DFT results

When the (0001) surface plane of Pt2Si3 (P6_3/mmc, hexagonal) (t_film = 6.0 Å) is calculated with PW91 (remark: doubtful: it includes the strain energy of another functional's geometry), the specific surface energy is 1.10 J/m². When Ga on the Al site (Ga(Al)) in CsCl-type cobalt aluminide (site fraction 1/16) is calculated with DFT (PBEsol) (remark: doubtful), the average DOS within approximately ±0.4 eV of the Fermi level is 0.437 states/eV per atom. When the (110) surface of zinc-blende ZnS (F-43m) (13.3 Å film) is calculated with DFT (PBEsol), the EA is 3.70 eV. Experiment gives it an electron affinity of 3.8 eV ((110) face, photoemission ionisation energy minus band gap). We ran revPBE+D3(BJ) on Ga substituting for Cd (site 2 of 2) in CdZn2O3 (P3m1) (1 in 6) (remark: doubtful: it includes the strain energy of another functional's geometry) and found that its substitutional energy is -2.35 eV.